Calculated properties

Task: estimate the r2SCAN result for a neutral missing oxygen atom (VO) in IrMnCa2O6 (space group P2_1/c, #14).
Answer: vacancy-induced change in total magnetic moment 0.00 Bohr magnetons

Q: What does RPBE give for the (111) InZn2Zr surface (space group P4/mmm, #123) (remark: on (111), next to Zn and Zr)?
A: The dissociative chemisorption energy of NH3 with fragments on neighbouring sites at the RPBE level is -0.80 eV.

Task: estimate the r2SCAN+rVV10 result for the (10-10) CdSc6Te2 surface (space group P-62m, #189).
Answer: E_vac − E_F 3.54 eV

Task: estimate the r2SCAN+rVV10 result for the (001) In3Y7N2 surface (space group I4/mmm, #139).
Answer: E_vac − E_F 3.27 eV

Task: estimate the r2SCAN result for wurtzite-kesterite copper zinc silicon sulfide.
Answer: elastic shear modulus 39 GPa and modulus of elasticity 101 GPa

Task: estimate the r2SCAN+rVV10 result for Zn2(PO4)(OH) (space group P-1).
Answer: elastic shear modulus 37 GPa and modulus of elasticity 95 GPa

Q: What does r2SCAN give for InPd2Sr (space group P6_3/mmc, #194)?
A: The formation enthalpy is -0.69 eV/atom.

Task: estimate the r2SCAN result for AlZrPt2 (space group P6_3/mmc, #194) (spin-unpolarized).
Answer: formation enthalpy -1.24 eV/atom

Q: What does r2SCAN+rVV10 give for Ti8ON3 (space group C2/m) (remark: 73% if the elements aren't told apart)?
A: The surface area fraction of the dominant form on the equilibrium crystal shape is 49 %.

Q: What does r2SCAN give for YGeO (space group P4/nmm, #129)?
A: The elongation of the equilibrium crystal shape is 1.12, the flatness of the Wulff polyhedron is 1, the surface area fraction of the dominant form on the equilibrium crystal shape is 92 %, the area-weighted mean surface energy from the Wulff construction is 0.78 J/m², the formation energy of a 5-nanometer particle is -2.203 eV/atom and the ECS sphericity is 0.87.

Q: What does r2SCAN+rVV10 give for GaInO2 (space group R-3m, #166)?
A: The bulk modulus B_0 is 160 GPa.

Q: What does r2SCAN give for Ir5Mn (space group C2/m, #12)?
A: The net spin moment is 0.00 μB/atom.

Task: estimate the r2SCAN result for post-spinel V2NaO4.
Answer: bulk modulus B_0 168 GPa

Q: What does r2SCAN give for TaLa2N3 (space group Immm, #71)?
A: The formation enthalpy is -1.52 eV/atom.

Q: What does r2SCAN give for Gd2CoAl4Ge2 (space group I4/mmm)?
A: The current spin polarisation (positive for majority spin) is 0.00 %, the ω_p,min over all directions is 1.37 eV, the ω_p (maximum over directions) is 3.12 eV, the resistivity scaling figure of merit ρ_0 × λ is 34.9 10⁻¹⁶ Ω m², the best-axis resistivity scaling figure of merit ρ_0 × λ is 25.3 10⁻¹⁶ Ω m² and the resistivity × electron MFP, worst axis is 146.0 10⁻¹⁶ Ω m².

Task: estimate the a hydrogen-like model (on r2SCAN+rVV10's band mass) result for beryllium substituting for gallium (BeGa) in Ga2InAs3 (space group Cc, #9) (remark: a hydrogen-like estimate).
Answer: acceptor ionisation energy (E_A − E_V) 0.02 eV and energy separation between the deepest defect level and the nearest band edge 0.02 eV

Q: What does HSE06 give for CdCu2SiTe2S2 (space group C2, #5)?
A: The calculated bandgap energy is 1.62 eV.

Task: estimate the HSE06 result for Ag2MgGeTe4 (space group I-4).
Answer: calculated minimum direct band gap 1.08 eV and bandgap calculated with spin–orbit coupling (SOC) 0.86 eV

Task: estimate the r2SCAN result for interstitial Cu in TiW7 (space group Im-3m).
Answer: volume occupied by a single inserted Cu atom 16.5 Å³ and change in total magnetic moment of the cell on adding one Cu atom 0.00 Bohr magnetons

Task: estimate the r2SCAN+rVV10 result for Sn8Zn3Cd4CuSb16 (space group I-4, #82).
Answer: V/N 32.4 A^3/atom

Q: What does the study of doping limits (r2SCAN, against HSE06's band edges) give for Ca5Al6O14 (space group Cmc21)?
A: The E_CBM − E_pin for n-type doping is 0.44 eV and the p-type doping limit above the VBM is 1.14 eV.

Q: What does DD-RSH-CAM with spin-orbit coupling give for Mo2SeS3 (space group P6_3/mmc, #194)?
A: The calculated bandgap energy is 1.38 eV.
Experimentally, Mo2SeS3 (alloy, P63/mmc) has an optical gap of 1.79 eV (1 layer, photoluminescence).

Task: estimate the r2SCAN result for BaRu3Sn6 (space group Cmcm).
Answer: elastic shear modulus 36 GPa and modulus of elasticity 92 GPa

Task: estimate the r2SCAN result for V3In12AgO28 (space group P1, #1).
Answer: bulk modulus B_0 156 GPa